In experiments on Ba4Ta2O9 (P63/m), the volume is 17.83 Å³/atom (diffraction). SevenNet-l3i5 (machine-learned potential) gives Ba4Ta2O9 [P63/m] a volume of 18.3 Å³ per atom.

r²SCAN predicts that TaMo8 [I4/mmm] (at 1.5 GPa) has a volume of 15.8 Å³ per atom.